DFT results

ε-Ag3Sn (space group Pmmn), +3% biaxial strain in the (010) plane | PBE | atomic volume: 20 Å3/atom; vs expt.: unstrained Ag3Sn (Pmmn): volume = 18.49 Å³/atom (diffraction)
Sr3V2O8 (space group R-3m) | PBEsol | average electron effective mass: 1.99 m_0